- RhTaTe₄ (#12): r2SCAN+rVV10 density 8.18 g/cc, energy relative to competing phases -16 meV per atom, energy of cohesion 4.50 eV per atom, density of states at the Fermi level 0.14 per eV per atom
- leningradite (PbCu₃V₂O₈Cl₂): r2SCAN calculated smallest direct gap 1.03 eV
- LiAgGaF₆ (#15): r2SCAN formation enthalpy -2.43 eV per atom
- ScSbTe₃ (#160): HSE06 calculated bandgap energy 1.00 eV
- LiCuGe (#38): r2SCAN net magnetization 0.00 μ_B/atom
- MgCN2 (R-3m), no spin: r2SCAN+rVV10 average volume per atom 10.8 Å³ per atom
- Pb₂Bi₂S₅ (#164): r2SCAN+rVV10 calculated bandgap energy 1.04 eV
- Co₄Be₃B (#229): r2SCAN formation enthalpy -0.20 eV per atom
- Li₂MnTeSe (#24): HSE06 formation enthalpy -1.09 eV per atom
- NaSnSb (P63mc): r2SCAN calculated smallest direct gap 0.53 eV
- NaNbO₃ (#63): PBE density 4.47 g/cc, energy relative to competing phases 85 meV per atom, energy of cohesion 5.92 eV per atom [experimental value: NaNbO3 (Pbcm): density 4.57 g/cm³ (theoretical (X-ray) density)]
- HfNbN₂ (#123), treated as non-magnetic: r2SCAN formation enthalpy -1.50 eV per atom
- ThCoNi₄ (#187): r2SCAN density 10.58 g/cc, energy of cohesion 5.14 eV per atom, density of states at the Fermi level 0.999 per eV per atom
- CaNiTeO6 (P312): r2SCAN+U formation enthalpy -1.65 eV per atom
- CNCl (R3m): r2SCAN+D4 density 1.73 g/cc, energy relative to competing phases 458 meV per atom
- beta-TeO2 (Pbca): DD-r2SCANH with spin-orbit coupling excess of the smallest direct bandgap over the fundamental bandgap at the DD-r2SCANH level 0.00 eV
- PdPt₂Cl₆ (#12): r2SCAN+rVV10 density 5.66 g/cc, energy of cohesion 3.31 eV per atom
- RbBaAlF₆ (#156): DD-r2SCANH with spin-orbit coupling calculated bandgap energy 13.59 eV
- CsPbBr₂Cl (#62): HSE06 calculated bandgap energy 2.77 eV [experimental value: CsPbBr2Cl (alloy, Pnma): band gap 2.59 eV]
- rutile GeO2 (P42/mnm): r2SCAN density 6.22 g/cc, energy of cohesion 5.00 eV per atom [experimental value: density 6.24 g/cm³ (tetragonal), cohesive energy 340.9 kcal/mol (rutile)]
- LiCo₇O₈ (#139): r2SCAN+U calculated smallest direct gap 0.68 eV
- Li₂AgBiO₄ (#10): r2SCAN average volume per atom 13.2 Å³ per atom
- calcite-type AlBO₃: a fit to the RPA's screening (on r2SCAN's bands) inverse screening length 1.56 Å⁻¹
- V₂SiO₄ (#227): PBE formation enthalpy -2.17 eV per atom